{"formula": "Co6Mn", "sg": "P-3m1", "xc": "PBEsol", "net magnetization [μB/atom]": 1.02}
{"formula": "FePt9", "sg": "#187", "xc": "revPBE", "net magnetization [μB/atom]": 0.38}
{"formula": "NbMoCo6", "sg": "#187", "case": "uniaxial [11-20] strain of -3.6%", "xc": "LDA (VWN)", "net magnetization [μB/atom]": 0.00}
{"formula": "L12 Pd3Fe", "case": "under biaxial strain of +2.4% in the (001) plane", "xc": "PBEsol", "net magnetization [μB/atom]": 1.06, "measured": "unstrained Pd3Fe (Pm-3m): saturation moment per atom = 1.1 μB (magnetic induction)"}
{"formula": "SrFeNO2", "sg": "#123", "xc": "AM05", "net magnetization [μB/atom]": 0.41}
{"formula": "Fe3Sn", "sg": "#225", "xc": "WC", "net magnetization [μB/atom]": 1.52, "measured": "Fe3Sn (P63/mmc): saturation moment per atom = 1.7 μB (single crystal, 2 K, SQUID magnetometry)"}
{"formula": "IrCo5", "sg": "#65", "xc": "LDA", "net magnetization [μB/atom]": 1.11}
{"formula": "Ti3Sn", "sg": "#225", "xc": "PBE", "net magnetization [μB/atom]": 0.42}
{"formula": "FeCoC2O6", "sg": "#148", "case": "under biaxial strain of -2.4% in the (0001) plane", "xc": "PBEsol", "net magnetization [μB/atom]": 0.70}
{"formula": "SnCuSi2O6", "sg": "#15", "xc": "r²SCAN", "net magnetization [μB/atom]": 0.10}
{"formula": "Zr2WVSe8", "case": "two-dimensional crystal", "xc": "PBE", "net magnetization [μB/atom]": 0.10}
{"formula": "Cr2O3", "sg": "R-3c", "case": "-0.5% biaxial strain in the (11-20) plane", "xc": "PBEsol", "net magnetization [μB/atom]": 0.00}
{"formula": "Fe3Co7", "sg": "#38", "case": "under biaxial strain of +2% in the (001) plane", "xc": "PBEsol", "net magnetization [μB/atom]": 1.82}
{"formula": "RuCo3Si4", "sg": "#146", "xc": "LDA", "net magnetization [μB/atom]": 0.06}
{"formula": "Ba2TiVO6", "sg": "#123", "case": "uniaxial [001] strain of +2%", "xc": "PBEsol", "net magnetization [μB/atom]": 0.07}
{"formula": "La2Mn2O3Se2", "sg": "I4/mmm", "case": "-3% uniaxial strain along [100]", "xc": "r²SCAN", "net magnetization [μB/atom]": 0.00}